1. ordered Cd$_{0.5}$Zn$_{0.5}$Te$_{0.5}$Se$_{0.5}$ [R3m, No. 160]: PBEsol+D3(BJ) (remark: doubtful: it includes the strain energy of another functional's geometry) ΔE$_{f}$ -0.40 eV per atom
2. HfSTe, two-dimensional crystal, bilayer, parallel stacking, Te over Hf: MS2 (remark: doubtful) WF 4.90 eV
3. Sn2Pb2Se2TeS [P4/mmm], 1 + 1 superlattice: GGA-PBEsol mean atomic volume 28.1 A^3/atom
4. A15 Mo3Al [Pm-3n]: GGA-PBE calculated bandgap energy 0.00 eV [observed: band gap 0 eV (A15, a metal, no gap)]
5. TiS$_{2}$, two-dimensional crystal, two monolayers stacked with a 180° twist, sulfur above sulfur: vdW-DF2 electron affinity 5.94 eV
6. GaS, two-dimensional crystal, 2L, parallel orientation, S eclipsing S: SCAN electron affinity 3.76 eV
7. YNiCo [Imma, No. 74]: GGA-PBEsol mean atomic volume 14.6 A^3/atom
8. C15 HfZn$_{2}$ [Fd$\bar{3}$m, No. 227]: PET-MAD-S 1.6 (machine-learned potential) mean atomic volume 15.9 A^3/atom [observed: volume 16.34 Å³/atom (diffraction)]
9. ordered TiTa$_{0.5}$Nb$_{0.5}$Cu$_{2}$ [P4/mmm, No. 123]: LDA (remark: doubtful) DOS near E$_{F}$ (about ±0.4 eV) 0.990 states/eV per atom
10. Bi$_{2}$Te$_{2}$S, two-dimensional crystal, two monolayers stacked with a 180° twist, tellurium above tellurium: HSE06@PBE electron affinity 4.33 eV
11. NbWAl$_{10}$ [P321, No. 150], (2+2) SL: WC (remark: doubtful: it includes the strain energy of another functional's geometry) ΔE$_{f}$ -0.19 eV per atom
12. Ga3AlP2As2 [Cm]: rSCAN calculated bandgap energy 1.47 eV